Simulation summary

Calculations on monoclinic PbSiGe₂ in Cm (P1 chemical order, 50% hetero-pairs) with r²SCAN yield an atomic volume of 26.2 Å3/atom. With MACE-MPA-0 (machine-learned potential), we obtain for Mn3Co2NiPb6 in Cmmm an atomic volume of 20.6 Å3/atom. Calculations on monoclinic thallium copper oxide (TlCu₇O₄) in P2/m with PBEsol yield an atomic volume of 14.1 Å3/atom. Calculations on Pt6InAl in P4/mmm (at 1.5 GPa) with PBEsol yield an atomic volume of 15.1 Å3/atom. With EAM (force field), we obtain for orthorhombic W-Fe compound WFe in Cmmm an atomic volume of 13.8 Å3/atom. Calculations on cubic palladium silicide (PdSi) in F-43m with PW91 yield an atomic volume of 20.4 Å3/atom. As measured, PdSi (Pnma) has a volume of 14.65 Å³/atom (diffraction). With PBE, we obtain for tetragonal ordered Hf₀.₂₅Ti₀.₇₅N in P4/mmm ((001) plane strained biaxially by -0.5%) an atomic volume of 10.2 Å3/atom. With GFN1-xTB (tight binding), we obtain for tetragonal lead tin telluride (Pb₃SnTe₄) in P4/mmm ((001) plane strained biaxially by +2.4%) an atomic volume of 30.4 Å3/atom. Calculations on orthorhombic Ti₂N₂O in Cmc2₁ ((010) plane strained biaxially by -0.75%) with SevenNet-l3i5 (machine-learned potential) yield an atomic volume of 16.7 Å3/atom. Calculations on CuAu-I Ga₀.₅Al₀.₅As with WC yield an atomic volume of 22.9 Å3/atom. With PBE+D3(BJ), we obtain for trigonal Zn₃S₂Se in P3m1 an atomic volume of 20.9 Å3/atom. With PBEsol, we obtain for orthorhombic Fe-Co-Ni compound Fe₂Co₃Ni₃ in Pmmm ((001) plane strained biaxially by +3%) an atomic volume of 10.8 Å3/atom. With LDA, we obtain for hexagonal Cr-Co-Ir compound Cr₃Co₃Ir₂ in P-6m2 an atomic volume of 11.1 Å3/atom. With PET-OMat-S (machine-learned potential), we obtain for orthorhombic Al₃PAs₂ in Cmc2₁ (uniaxial [010] strain of +3%) an atomic volume of 22.9 Å3/atom. Calculations on M'-type LuTaO₄ with r²SCAN yield an atomic volume of 12.0 Å3/atom. Measurements on LuTaO4 (P2/c) find a volume of 11.92 Å³/atom (diffraction). Calculations on cubic lithium copper titanium sulfide (LiCuTi₄S₈) in F-43m (uniaxial [111] strain of +2%) with GFN1-xTB (tight binding) yield an atomic volume of 17.5 Å3/atom.